1. zincblende gallium arsenide in F-43m, no. 216, Re_Ga center, 1 in every 16 substituted: LDA (remark: doubtful) calculated widest gap near the Fermi level 0.340 eV [experiment: undoped GaAs (cubic, F-43m): band gap 1.42 eV (direct)]
2. CdRb4Br6 in R-3c, no. 167, Ba_Rb center (6-fold site), 1 in every 16 substituted: HSE06 calculated widest gap near the Fermi level 4.066 eV, calculated gap between filled and empty levels 0.000 eV
3. BiTl2AsTe4 in P2/m, no. 10, neutral O_i center, supercell of 32 atoms: HSE06 calculated widest gap near the Fermi level 0.593 eV, calculated gap between filled and empty levels 0.000 eV
4. InMgBr3 in Pnma, no. 62: HSE06 calculated widest gap near the Fermi level 2.675 eV, calculated gap between filled and empty levels 2.675 eV
5. Sn3Si4Ge7 in Imm2, no. 44: r2SCAN0 calculated widest gap near the Fermi level 1.251 eV, calculated gap between filled and empty levels 1.251 eV
6. Sr3Li4Ge2N6 in C2/m, no. 12, neutral V_Ge center, supercell of 45 atoms: HSE06 calculated widest gap near the Fermi level 1.166 eV, calculated gap between filled and empty levels 0.000 eV, net spin moment of the cell 4 μB, largest spin moment on one atom 0.744 μB
7. CN in Pnnm, no. 58, Zn_C center, 1 in every 16 substituted: HSE06 calculated widest gap near the Fermi level 2.561 eV, calculated gap between filled and empty levels 2.561 eV
8. ordered Mg0.5Cd0.5S in P3m1, no. 156: HSE06 calculated widest gap near the Fermi level 2.893 eV, calculated gap between filled and empty levels 2.893 eV
9. Cd4HgSeTe4 in I-4: TASK calculated widest gap near the Fermi level 1.404 eV, calculated gap between filled and empty levels 1.404 eV
10. BaSi2 in P4332, Zn substituting for Si, 1 in 32: GW (G₀W₀@r2SCAN) calculated widest gap near the Fermi level 0.309 eV, calculated gap between filled and empty levels 0.309 eV [experiment: undoped BaSi2 (Pnma): band gap 1.24 eV (diffuse reflectance)]
11. Ga6PAs5 in P31m, no. 157, Sn_As center (site 2 of 2), 1 in every 15 substituted: r2SCAN+D3(BJ)-ATM calculated widest gap near the Fermi level 0.889 eV, calculated gap between filled and empty levels 0.000 eV
12. M-type lutetium tantalate, Co_Ta center, 1 in every 4 substituted: r2SCAN (remark: doubtful) calculated widest gap near the Fermi level 1.647 eV
13. pyrite-type magnesium peroxide, Ge_Mg center, 1 in every 16 substituted: r2SCAN calculated widest gap near the Fermi level 2.648 eV, calculated gap between filled and empty levels 2.648 eV [experiment: MgO2 (Pa-3): optical gap 4.41 eV (nanostructure, UV-Vis absorption)]
14. NaFeGe2O6 in C2/c, neutral Fe vacancy, 40-atom cell: HSE06 (remark: not the ground state; doubtful) calculated widest gap near the Fermi level 1.007 eV
15. Ba3NaSbO6 in R-3c, no. 167, neutral V_Ba center, supercell of 44 atoms: r2SCAN calculated widest gap near the Fermi level 3.720 eV, calculated gap between filled and empty levels 0.000 eV
16. B3 magnesium selenide, Sn_Mg center, 1 in every 27 substituted: HSE06 calculated widest gap near the Fermi level 1.862 eV, calculated gap between filled and empty levels 1.862 eV [experiment: undoped MgSe (zinc blende, F-43m): band gap 4.05 eV (300 K)]
17. SiGe3C4 in Cm, neutral Ge-on-C antisite (site 2 of 4), 32-atom cell: HSE06@PBE calculated widest gap near the Fermi level 1.941 eV, calculated gap between filled and empty levels 1.941 eV
18. triclinic bismuth niobate, Au_Nb center (site 1 of 2), 1 in every 4 substituted: HSE03 (remark: doubtful) calculated widest gap near the Fermi level 1.761 eV [experiment: BiNbO4 (P-1): optical gap 3.36 eV (at an unstated temperature, by diffuse reflectance, on a polycrystal)]
19. Cd2Cs2SPo2 in C2/m, no. 12, neutral Cd_Po center, supercell of 28 atoms: SCAN+rVV10 calculated widest gap near the Fermi level 0.399 eV, calculated gap between filled and empty levels 0.000 eV
20. Al3InSc2N6 in P-3m1, no. 164, B_Al center (site 2 of 2), 1 in every 12 substituted: HSE06 calculated widest gap near the Fermi level 1.591 eV, calculated gap between filled and empty levels 1.591 eV
21. CuCeCsS3 in Cmcm, no. 63, Th_Ce center, 1 in every 6 substituted: HSE06 calculated widest gap near the Fermi level 1.935 eV, calculated gap between filled and empty levels 1.935 eV
22. ordered Ga0.75Al0.25As0.25Sb0.75 in P1, no. 1: HSE06 calculated widest gap near the Fermi level 0.488 eV, calculated gap between filled and empty levels 0.488 eV
23. Ga2Na2GeS6 in Fdd2, no. 43: sX-LDA calculated widest gap near the Fermi level 3.317 eV, calculated gap between filled and empty levels 3.317 eV [experiment: band gap 3.1 eV]
24. K2ThAu2Te4 in C2/m, Bi substituting for Te (next to 2 Au), 1 in 16: HSE06 calculated widest gap near the Fermi level 0.847 eV, calculated gap between filled and empty levels 0.000 eV
25. MgAl10O16 in R3m, neutral O vacancy (site 4 of 8), 27-atom cell: RS-DDH calculated widest gap near the Fermi level 5.012 eV, calculated gap between filled and empty levels 5.012 eV
26. wurtz-stannite CdCu2SiS4, Fe_Cu center, 1 in every 8 substituted: HSE06 (remark: doubtful) calculated widest gap near the Fermi level 1.295 eV [experiment: undoped CdCu2SiS4 (Pmn21): optical gap 2.52 eV (at an unstated temperature, by diffuse reflectance spectroscopy)]
27. GaAl5P4As2 in P3m1: HSE06 calculated widest gap near the Fermi level 1.835 eV, calculated gap between filled and empty levels 1.835 eV
28. PtBr2I2 in P-1, Al substituting for Pt, 1 in 6: HSE06+D3(BJ) calculated widest gap near the Fermi level 1.401 eV, calculated gap between filled and empty levels 0.000 eV
29. NiPt2Ti3Si3 in Imm2, no. 44, neutral V_Pt center, supercell of 36 atoms: HSE06 calculated widest gap near the Fermi level 0.758 eV, calculated gap between filled and empty levels 0.758 eV
30. MoOCl3 in C2, N substituting for O, 1 in 6: HSE06 (remark: doubtful) calculated widest gap near the Fermi level 1.544 eV
31. MoRb2O2S2 in C2/c, no. 15, Nb_Mo center, 1 in every 4 substituted: TASK calculated widest gap near the Fermi level 2.252 eV, calculated gap between filled and empty levels 0.806 eV
32. InSc2Y3N6 in P2/m, no. 10, C_N center (next to 2 Sc and 4 Y), 1 in every 12 substituted: TASK calculated widest gap near the Fermi level 0.584 eV, calculated gap between filled and empty levels 0.000 eV